Experiment gives unstrained Ti4AlN3 (P63/mmc) a volume of 11.33 Å³/atom (diffraction). According to PBEsol, 413 MAX phase Ti4AlN3 (+2% biaxial strain in the (0001) plane) has an atomic volume of 11.4 Å³ per atom. When B6O (R-3m) is measured, the volume is 7.34 Å³/atom (diffraction). At the LDA level, B6O [R-3m] shows an atomic volume of 7.1 Å³ per atom. In the lab, ScP (Fm-3m) shows a volume of 18.74 Å³/atom (diffraction). According to PBEsol, rocksalt scandium phosphide has an atomic volume of 18.1 Å³ per atom. At the PET-OMAD-S (machine-learned potential) level, ordered Mg0.5Zn0.5O [Pmmn, No. 59] shows an atomic volume of 9.5 Å³ per atom. At the AM05 level, Zr3NiSi4 [Pm, No. 6] shows an atomic volume of 16.1 Å³ per atom. According to PBE, SrMnCu9P4 [C2/m] has an atomic volume of 14.4 Å³ per atom. According to PBE, Fe2OF3 [Pmn21] (remark: not the ground state; doubtful: the cells may be in different spin or electronic states, so their differences needn't come from the stated change) has an atomic volume of 12.0 Å³ per atom. Experiment gives TlGaSe2 (I4/mcm) a volume of 26.01 Å³/atom (diffraction). At the LDA level, thallium gallium diselenide (TlGaSe2) [I4/mcm, No. 140] shows an atomic volume of 24.2 Å³ per atom. In the lab, TaC (Fm-3m) shows a volume of 11.04 Å³/atom (diffraction). According to optB88-vdW, rocksalt tantalum monocarbide has an atomic volume of 11.3 Å³ per atom. According to MACE-MPA-0 (machine-learned potential), RuCo2NiSi8 [R3m, No. 160] (-1% uniaxial strain along [0001]) has an atomic volume of 13.6 Å³ per atom. As measured, ZrN (Fm-3m) at ambient pressure has a volume of 11.99 Å³/atom (diffraction). At the AM05 level, zirconium mononitride (ZrN) [Fm-3m, No. 225] (at 9 GPa) shows an atomic volume of 11.5 Å³ per atom. At the PET-OMat-S (machine-learned potential) level, AgAu2 [Immm, No. 71] (-3% biaxial strain in the (001) plane) shows an atomic volume of 17.6 Å³ per atom. According to PBEsol, GaAlAsSb [P3m1, No. 156] (-1% biaxial strain in the (0001) plane) has an atomic volume of 25.3 Å³ per atom. At the rigid-ion Morse (force field) level, SrCaTi2O6 [I-42m, No. 121] (-0.8% biaxial strain in the (001) plane) shows an atomic volume of 11.6 Å³ per atom. Experimentally, SrO (Fm-3m) has a volume of 17.19 Å³/atom (298 K, diffraction). At the MACE-MPA-0 (machine-learned potential) level, zincblende strontia [F-43m, No. 216] shows an atomic volume of 22.7 Å³ per atom. At the SevenNet-l3i5 (machine-learned potential) level, Zr5CuSb3 [P63/mcm, No. 193] shows an atomic volume of 21.0 Å³ per atom. According to PBE+D3(BJ), MnReS4 [P-1, No. 2] (-0.75% uniaxial strain along [001]) has an atomic volume of 16.8 Å³ per atom. In the lab, SrCd2Ge2 (I4/mmm) shows a volume of 24.18 Å³/atom (diffraction). At the optB88-vdW level, SrCd2Ge2 [I4/mmm, No. 139] shows an atomic volume of 25.3 Å³ per atom. According to PBEsol, MnNiF4 [Cmmm, No. 65] (+1.5% biaxial strain in the (100) plane) has an atomic volume of 12.0 Å³ per atom. At the LDA level, HfSiC2 [P3m1, No. 156] shows an atomic volume of 12.7 Å³ per atom. At the PET-OMat-S (machine-learned potential) level, orthorhombic MgSiN2 [Pna21] shows an atomic volume of 10.9 Å³ per atom. According to PBE, Ti3AlB2 [P63/mmc] has an atomic volume of 13.9 Å³ per atom. At the PBE level, KLaTi2O6 [Amm2, No. 38] (-2% uniaxial strain along [001]) shows an atomic volume of 12.1 Å³ per atom. According to PET-OMAD-S (machine-learned potential), NbTi3O8 [P2/m, No. 10] has an atomic volume of 10.7 Å³ per atom. At the PBEsol level, strontium aluminum tantalate (Sr2AlTaO6) [P4/mmm, No. 123] (+2% biaxial strain in the (001) plane) shows an atomic volume of 12.3 Å³ per atom. When unstrained CuInSe2 (I-42d) is measured, the volume is 24.24 Å³/atom (diffraction). At the r2SCAN level, copper indium diselenide (CuInSe2) [P-4m2, No. 115] (+1% biaxial strain in the (001) plane) shows an atomic volume of 24.8 Å³ per atom. At the PET-OMat-S (machine-learned potential) level, Sr2LaIn [Fm-3m, No. 225] shows an atomic volume of 38.3 Å³ per atom. According to PBEsol, Pb2SnS2Te [Immm, No. 71] (-1.5% biaxial strain in the (001) plane) has an atomic volume of 26.7 Å³ per atom. At the PBEsol level, Bi2RuFeO6 [R3] shows an atomic volume of 12.1 Å³ per atom. According to PBE, Mn6Os7Ga16 [Fm-3m] has an atomic volume of 15.2 Å³ per atom. According to LDA, Ba2TiPbO6 [Fm-3m, No. 225] has an atomic volume of 13.8 Å³ per atom. As measured, GaN (P63mc) has a volume of 11.52 Å³/atom (diffraction). According to SCAN, rock-salt GaN [Fm-3m] has an atomic volume of 9.4 Å³ per atom.